Computed values

CmTaO4 (C2/c) / r²SCAN / energy of formation: -3.42 eV per atom
elpasolite LuKCs2F6 / HSE06 / net moment: 0.00 μB per atom
NH4PBr4 (P-1) / r2SCAN+D4 / net moment: 0.00 μB per atom
VLiF3 (Fddd) / r2SCAN+rVV10 / energy of formation: -3.07 eV per atom
CoNa2GeO4 (Pmn21) / r2SCAN+U (remark: the magnetic order is undecided) / largest atomic moment: 2.49 μB / magnetisation: 0.33 T / lead of parallel spins over the best other order: 0.0 meV per magnetic atom [measured: CoNa2GeO4 (phase not stated): ordered moment 3 μB (for Co, 1.2 K)]
Al2AgNaS4 (I-4) / r²SCAN / volume: 21.9 Å³ per atom
CrFeTlF6 (P42/mmc) / r2SCAN+U / net moment: 0.78 μB per atom
CrSi2B2 (Pnnm) / PBE / bulk modulus: 179 GPa
IrRhMn (P4/mmm) / r²SCAN / energy of formation: -0.30 eV per atom
FeCl3 (C2/m) / r²SCAN / volume: 25.3 Å³ per atom [measured: FeCl3 (R-3): volume 23.04 Å³/atom (diffraction)]
BiCaK (F-43m) / r²SCAN / density: 3.89 g/cm³ / energy above competing phases: 140 meV/atom / cohesive energy: 2.48 eV/atom
VMnLiO4 (Imma) / r2SCAN+rVV10 / energy of formation: -2.47 eV per atom
SnVNbTi (Pmmm) / PBE / density: 7.37 g/cm³ / energy above competing phases: 89 meV/atom / cohesive energy: 5.34 eV/atom / states at Fermi level: 1.48 per eV per atom
BiTe2O5Br (P4/mmm) / r2SCAN+rVV10 / energy of formation: -1.05 eV per atom
NiScP (Pnma) / r²SCAN / shear modulus: 97 GPa / Young's modulus: 242 GPa
Ni3Cu5O8 (R-3m) / r²SCAN / net moment: 0.06 μB per atom